formula  symmetry  case  method  volume [Å³/atom]  experiment
Ag3Au2  R-3m, #166  -  EAM (force field)  16.8  -
Ti3Zr3VBi2  P-62m  -  PBEsol  20.2  -
SiO2  P6_322, #182  -  HSE06  16.0  SiO2 (P3221): volume 12.54 Å³/atom (diffraction)
PbSi6CGe6  Cm  -1% biaxial strain in the (001) plane  PBEsol  20.0  -
Zn2HgBeSe4  R3m, #160  +3% uniaxial strain parallel to [0001]  r2SCAN  23.2  -
W4Se5Te3  P3m1, #156  -  rev-vdW-DF2  22.4  -
ZrTi2Se2Te4  P3m1, #156  -  r²SCAN+rVV10  27.8  -
In5P2Bi2Sb  C2, #5  ε_biax = +0.75% in the (001) plane  PBEsol  31.6  -
full-Heusler GaCo2Zr  -  -  r2SCAN  13.7  -
Al2Cu4NiTi  Pmmm, #47  ε_biax = -2% in the (010) plane  HSE06  12.7  -
Cu3AgRu2  Amm2, #38  -  r2SCAN  13.4  -
Li7In  P-1  -  LDA  17.7  -
Y3GeS2  C2/c, #15  -  PBEsol  21.8  -
Cu2CdSnTe4  Aem2  -  r²SCAN+SOC  30.5  -
Al3Tl2In2As7  R3m, #160  -  PBEsol  26.4  -
BiBr3  P2_1/c, #14  -  r²SCAN+D3(BJ)  35.7  BiBr3 (C2/m): volume 36.37 Å³/atom (diffraction)